DFT results

Calculations on NbPtGa (F4̄3m, #216) with SCAN (remark: doubtful: it includes the strain energy of another functional's geometry) yield an E_form of -0.9 eV per atom. Calculations on ZrTe (P4/nmm) (+2.4% biaxial strain in the (001) plane, other dimensions held) with vdW-DF3-opt1 yield a strain energy of 18.21 meV per atom and a mean in-plane stress σ∥ (positive = tensile) of 4.870 GPa. With MACE-MPA-0 (machine-learned potential), we obtain for Na₂ScF₅ (Immm, #71) (at 6 GPa) a cell volume per atom of 14 Å³ per atom. Calculations on HfSeH₂ (Pmn2₁, #31) (-2% uniaxial strain along [100]) with DFT-PBEsol yield a density of states N(E) averaged over approximately EF ± 0.2 eV of 0.012 states/eV per atom, a strain energy of 3.291 meV per atom and an axial stress under uniaxial loading (tensile positive) of -4.622 GPa. With DFT-r2SCAN, we obtain for TaSi₂C₃ (P3m1, #156) (+1% uniaxial strain along [0001]) a unit cell dimension a of 3.158 Å, a unit-cell edge length c of 8.131 Å, a crystal density of 6.457 g/cm³, an avg. NN distance rNN of 1.936 Å, a distance from carbon to the closest atom in its first coordination shell of 1.910 Å and a first-shell C bond distance (max.) of 2.181 Å. Calculations on NbTi₂Se₆ (R3̄, #148) with rVV10 (remark: without LO-TO splitting) yield a top zone-centre optical mode of 287 cm^-1. With DFT-r2SCAN, we obtain for delafossite CuInO2 (R-3m) (+0.75% uniaxial strain along [11-20]) (remark: without LO-TO splitting) a top zone-centre optical mode of 670 cm^-1. Experiment gives unstrained CuInO2 (3-layer polytype, R-3m) a highest zone-centre phonon of 678 cm⁻¹ (powder, Raman). Calculations on ordered Hf₀.₅Ti₀.₅S₀.₂₅Se₁.₇₅ (P3m1, #156) (+2% biaxial strain in the (0001) plane) with r²SCAN+D3(BJ) yield a strain energy of 8.011 meV per atom and a mean in-plane stress σ∥ (positive = tensile) of 2.728 GPa. With PET-MAD-S 1.6 (machine-learned potential), we obtain for Cd₆S₃Se₂Te (C2/m, #12) a lowest optical-branch frequency at the BZ center (negative for an imaginary mode) of 31.02 cm^-1. With DFT-PBEsol, we obtain for Be3ZnS2Se2 (R3m) (-1.5% biaxial strain in the (0001) plane) a cell volume per atom of 16 Å³ per atom. Calculations on YPd2Al3 (P6/mmm) (+3% biaxial strain in the (10-10) plane, other dimensions held) with v2-sregTM yield a calculated bandgap energy of 0.0 eV. With PET-OMat-S (machine-learned potential), we obtain for ordered Zn₀.₅Mg₀.₅Se₀.₂₅Te₀.₇₅ (R3m, #160) a GH of 16.89 GPa, a polycrystalline Young's modulus (Hill) of 44.42 GPa, a C11 of 67.94 GPa, a C12 of 28.78 GPa, a C13 of 23.18 GPa and a C33 of 74.41 GPa. With DFT-HSE06, we obtain for BeSiSb₂ (I4̄2d, #122) a cell volume per atom of 24 Å³ per atom. Calculations on GaAl₂N₃ (Immm, #71) (at 4 GPa) with DFT-PBEsol yield a lowest optical-branch frequency at the BZ center (negative for an imaginary mode) of 199.6 cm^-1, an average lattice thermal conductivity at 300 K of 29.30 W/m·K and an orientation-averaged phonon thermal conductivity at 300 K for isotopically pure material of 29.52 W/m·K. Calculations on ScTi₂Al₄ (I4/mmm, #139) with DFT-HSE06 yield a calculated bandgap energy of 0.0 eV. With MACE-MPA-0 (machine-learned potential), we obtain for RbVBr3 (P63/mmc) (remark: not the ground state) a cell volume per atom of 33 Å³ per atom. Experimentally, it has a volume of 29.85 Å³/atom (diffraction). With DFT-r2SCAN, we obtain for Hf3Ru3BP2 (P-62m) a cell volume per atom of 14 Å³ per atom. With RPA@r²SCAN, we obtain for NiSiGe (F4̄3m, #216) an E_form of -0.1 eV per atom. Calculations on Ba2AuP (Fm-3m) (-1.5% biaxial strain in the (111) plane) with DFT-PBEsol yield a calculated bandgap energy of 0.5 eV. With r²SCAN+rVV10, we obtain for BiTeH (P-1) (remark: without LO-TO splitting) a top zone-centre optical mode of 4311 cm^-1. With r²SCAN+D3(BJ), we obtain for Hf₂TiS₃Se₂Te (Cm, #8) an E_form of -1.5 eV per atom. With rVV10, we obtain for ordered In₂.₅Ga₀.₅PBi₂ (C2, #5) a density of states N(E) averaged over approximately EF ± 0.4 eV of 0.128 states/eV per atom. Calculations on SnHfO₃ (R3m, #160) (started as R3c) with MS0 yield a cell volume per atom of 14 Å³ per atom. With DFT-PBEsol, we obtain for NbCo₄Al₅ (P4/mmm, #123) a bulk modulus of 183 GPa.